DFT results

* WCu3Se5 (Cm, No. 8): r2SCAN+rVV10 magnetic moment 0.00 μB/atom
* Sc2O3 (C2/m, No. 12): the learned potential PET-MAD, at its own relaxed structure and not DFT's volume in a learned potential, at its own relaxed structure 12.77 Å³ per atom, formation energy in a learned potential, at its own relaxed structures -3.712 eV per atom, energy above rivals in a learned potential, at its own relaxed structures 165 meV per atom [experiment: Sc2O3 (Ia-3): volume = 11.80 Å³/atom (diffraction), formation enthalpy = -1908.7 kJ/mol (298 K)]
* V4SiCO8 (P-1, No. 2): r2SCAN+U density 3.82 g/cm³
* AgBa2C (Pbam, No. 55): DFT-r2SCAN density 4.54 g/cm³, energy above competing phases 114 meV/atom, cohesive energy 3.72 eV/atom, states at Fermi level 0.81 per eV per atom
* Sn2Ge2Sb5 (P3m1, No. 156): r2SCAN+rVV10 density 6.15 g/cm³, energy above competing phases 22 meV/atom, cohesive energy 3.21 eV/atom, states at Fermi level 0.04 per eV per atom
* RuFeMnO6 (P312, No. 149): r2SCAN+U volume 10.0 Å³/atom
* RhLaB (Pmma, No. 51): DFT-r2SCAN magnetic moment 0.00 μB/atom
* Mo3InS3 (P6_3/m, No. 176): HSE06 with spin-orbit coupling computed band gap 0.00 eV
* HfFeNiO5 (P2_1/c, No. 14): r2SCAN+U computed least direct gap 0.64 eV
* Cu2SrBaS3 (P2_12_12_1, No. 19): DFT-r2SCAN density 4.70 g/cm³, energy above competing phases 40 meV/atom, cohesive energy 4.40 eV/atom
* Ag3SeO4F (P-43m, No. 215): DFT-r2SCAN density 6.07 g/cm³, energy above competing phases 18 meV/atom, cohesive energy 3.24 eV/atom
* Pu5AgHg2 (Cmmm): DFT-r2SCAN volume 26.4 Å³/atom
* TiKO2 (R-3m, No. 166): DFT-r2SCAN (remark: the magnetic order is undecided) largest atomic moment 0.67 μB, magnetisation 0.00 T, size of the spin polarisation at Fermi level 0.00 %, lead of parallel spins over the best other order -4 meV per magnetic atom
* WPt3 (Pm-3m): DFT-r2SCAN largest atomic moment 1.24 μB, magnetisation 0.36 T, size of the spin polarisation at Fermi level 65 %, lead of parallel spins over the best other order 71 meV per magnetic atom
* Sn2SrO5 (P2_12_12_1, No. 19): DFT-r2SCAN density 6.01 g/cm³, cohesive energy 5.01 eV/atom
* CdMgSi (Pm, No. 6): DFT-r2SCAN volume 21.2 Å³/atom